[r2SCAN] Y2Pt2O5 (P4_2/m): volume = 12.6 A^3/atom
[r2SCAN+rVV10] MgMnZn (P4/nmm) (remark: doubtful: a missing or small moment may come from starting with too little spin, or none): formation energy from the elements = 0.18 eV/atom
[LDA] C8H8OS2 (P-1), +0.5% biaxial strain in the (001) plane: electron effective mass = 4.86 m₀
[r2SCAN] ZrMnO4 (P2_1/c): volume = 11.0 A^3/atom
[PET-OMAD-S+D3(BJ) (machine-learned potential)] K2LiGaF6 (Fm-3m), at 5 GPa: volume = 11.3 A^3/atom
[HSE06] μ-Nb6Fe7: electronic DOS in a window of about ±0.4 eV centered on the Fermi energy = 0.549 states/eV per atom, spin polarization near the Fermi level = 39.44 %, largest on-site spin moment = 3.097 μB
[r2SCAN+D3(BJ)] V3SSe5 (Cm), using the Mo3SSe5 cell parameters: avg. NN distance r_NN = 2.437 Å, V-site bond length averaged over the 6 nearest neighbours = 2.463 Å
[SOGGA] Pd2Au2In3Sn (Pmm2), using the Ni2Au2In3Sn cell parameters: electronic DOS in a window of about ±0.2 eV centered on the Fermi energy = 0.326 states/eV per atom
[HSE06] Pt7Ni5 (Pmm2), +2% biaxial strain in the (010) plane: magnetic moment = 0.61 μB/atom
[HSE12s] Sr2Zn2GeSn (P-6m2): electronic DOS in a window of about ±0.2 eV centered on the Fermi energy = 0.184 states/eV per atom, isotropic shear modulus μ (Hill approximation) = 34.85 GPa, VRH-averaged elastic modulus E = 82.48 GPa, elastic modulus C11 = 114.3 GPa, elastic modulus C12 = 23.85 GPa, elastic modulus C13 = 20.74 GPa
[AM05] CdGa3 (Cmmm) (remark: doubtful: it includes the strain energy of another functional's geometry): formation energy from the elements = 0.04 eV/atom
[PBEsol+SOC] CeZnGe (P6_3/mmc): electronic DOS in a window of about ±0.2 eV centered on the Fermi energy = 2.881 states/eV per atom, largest on-site spin moment = 0.474 μB, largest absolute orbital contribution to an atom's magnetic moment = 0.458 μB
[PET-OMat-S (machine-learned potential)] RuPd3Ir2Si3 (Ima2): volume = 14.4 A^3/atom
[WC] CaMgPb2P4 (I-4) (remark: doubtful: it includes the strain energy of another functional's geometry): formation energy from the elements = -0.15 eV/atom
[PBEsol] Cd2Be4Se3Te3 (P3m1): θ_D^el = 267.0 K
[MEAM (force field)] Co3Ni (P-6m2), at 8 GPa: volume = 10.6 A^3/atom
[PET-MAD-S 1.6 (machine-learned potential)] ZnGeN2 (R3m) (remark: without LO-TO splitting): top zone-centre optical mode = 800 1/cm; vs experiment: ZnGeN2 (Pna21): highest zone-centre phonon = 785.9 cm⁻¹ (single crystal, polarized micro-Raman)
[r2SCAN] M-type LuTaO4: volume = 11.9 A^3/atom; vs experiment: LuTaO4 (P2/c): volume = 11.92 Å³/atom (diffraction)
[r2SCAN] TiSi2-type RuAl2, under biaxial strain of +2% in the (001) plane, other dimensions fixed: elastic strain energy = 13.95 meV/atom, average in-plane stress (tensile positive) = 7.696 GPa
[vdW-DF2] scheelite-type SrMoO4 (I4_1/a), pressurized to 16 GPa: computed E_g (direct) = 3.490 eV
[HISS] WNi4 (I4/m): electronic DOS in a window of about ±0.2 eV centered on the Fermi energy = 0.456 states/eV per atom
[optB88-vdW] La3FeO6 (Cmc2_1), in the ferromagnetic phase: magnetic moment = 0.50 μB/atom
[HSE06] Rh5Pt (Cmmm): formation energy from the elements = -0.02 eV/atom
[HSE06] CrVF6 (R-3), using the CrMoF6 cell parameters: largest on-site spin moment = 2.884 μB